{"compound": "Fe", "space_group": "P63/mmc, No. 194", "method": "r2SCAN", "volume per atom [Å³ per atom]": 12.2, "expt.": "Fe (Im-3m): volume = 11.70 Å³/atom (8 K, diffraction)"}
{"compound": "Ca2La2CuTi3O12", "space_group": "P4/mmm, No. 123", "method": "r²SCAN+U", "calcium electric field gradient (V_zz) [×10²¹ V/m²]": 1.57, "(V_xx − V_yy)/V_zz at the Ca site": 0.00, "magnitude of the Ca quadrupole coupling constant [MHz]": 1.55, "highest ν_NQR(Ca) [MHz]": 0.332, "lanthanum electric field gradient (V_zz) [×10²¹ V/m²]": 2.26, "(V_xx − V_yy)/V_zz at the La site": 0.00}
{"compound": "AgIn5Se8", "space_group": "C2, No. 5", "method": "r²SCAN+rVV10", "volume per atom [Å³ per atom]": 28.3, "expt.": "AgIn5Se8 (P-42m): volume = 27.86 Å³/atom (diffraction)"}
{"compound": "Hf3Ir5B2", "space_group": "P4/mbm", "method": "r2SCAN", "Bader partial charge averaged over Hf sites [e]": 1.91, "Bader partial charge averaged over Ir sites [e]": -1.13, "Bader partial charge averaged over B sites [e]": -0.04}
{"compound": "CoPt12Ga3", "space_group": "P4/mmm, No. 123", "method": "r2SCAN", "occupation n_3d per Co atom": 7.5, "Co 3d-band center vs. E_F (occupied states) [eV]": -3.02, "occupation n_5d per Pt atom": 8.9, "Pt 5d-band center vs. E_F (occupied states) [eV]": -3.51, "occupation n_4s per Ga atom": 1.3, "Ga 4s-band center vs. E_F (occupied states) [eV]": -6.86}
{"compound": "Rb2ReBr2Cl4", "space_group": "I4/mmm, No. 139", "method": "r²SCAN+rVV10 shifted to the HSE06 gap", "direct optical absorption onset E_onset at 1 μm⁻¹ [eV]": 3.18, "calculated blueshift of the absorption onset from the bandgap [eV]": 0.27, "direct optical absorption onset E_onset at 10 μm⁻¹ [eV]": 3.23, "direct absorption coefficient at 589 nm [per μm]": 0.00, "ideal solar cell efficiency η (thickness L = 0.5 μm, direct absorption) [%]": 1.5}
{"compound": "MgPd4Sb", "space_group": "C2/m", "method": "r2SCAN", "bulk resistivity times mean free path along the axis where the product is largest [×10⁻¹⁶ Ω m²]": 13.8}
{"compound": "ScTiCu4GaAl", "space_group": "P4/mmm, No. 123", "method": "r2SCAN", "avg. Bader vol. (Sc) [Å3]": 10.3, "avg. Bader vol. (Ti) [Å3]": 10.1, "avg. Bader vol. (Cu) [Å3]": 16.3, "avg. Bader vol. (Ga) [Å3]": 16.4, "avg. Bader vol. (Al) [Å3]": 8.9}
{"compound": "Ba3Ca4Au4", "space_group": "Immm", "method": "r2SCAN", "shear modulus μ [GPa]": 9.6, "modulus of elasticity [GPa]": 26.0, "Poisson's ratio": 0.36, "mass density [g cm⁻³]": 6.20, "modulus of hydrostatic compression [GPa]": 30.9, "universal elastic anisotropy index": 0.59}
{"compound": "Ce4Rh4Si3", "space_group": "C2/c, No. 15", "method": "r2SCAN", "density of states at the Fermi level [per eV per atom]": 0.87}
{"compound": "Sc8Zr2In", "space_group": "C2/m", "method": "r2SCAN", "bulk resistivity times mean free path along the axis where the product is largest [×10⁻¹⁶ Ω m²]": 31.4, "current spin polarization [%]": 9}
{"compound": "CsWO2F3", "space_group": "Imma, No. 74", "method": "r2SCAN", "calculated smallest direct gap [eV]": 4.60, "calculated electronic band gap E_g with SOC included [eV]": 4.43}
{"compound": "strontium bromapatite (Sr5(PO4)3Br)", "method": "r2SCAN", "Bader partial charge averaged over Sr sites [e]": 1.67, "Bader partial charge averaged over P sites [e]": 3.86, "Bader partial charge averaged over O sites [e]": -1.60, "Bader partial charge averaged over Br sites [e]": -0.79}
{"compound": "Ba2SrGe6", "space_group": "Immm, No. 71", "method": "r2SCAN", "interband contribution to ε_2 at 3 eV": 12, "interband contribution to ε_2 at 5 eV": 7.1}
{"compound": "TaMnRu2", "space_group": "Fm-3m, No. 225", "method": "r2SCAN", "volume per atom [Å³ per atom]": 14.8}
{"compound": "ZnFe5O8", "space_group": "I-4m2, No. 119", "method": "r²SCAN+U", "band-gap shift per unit pressure [meV/GPa]": -20.5, "calculated change in band gap per unit volumetric strain [eV]": 3.71, "calculated rate of change of the minimum vertical gap with the natural logarithm of volume [eV]": 2.33, "volume scaling exponent of the magnetic moment": 0.08, "modulus of hydrostatic compression [GPa]": 181}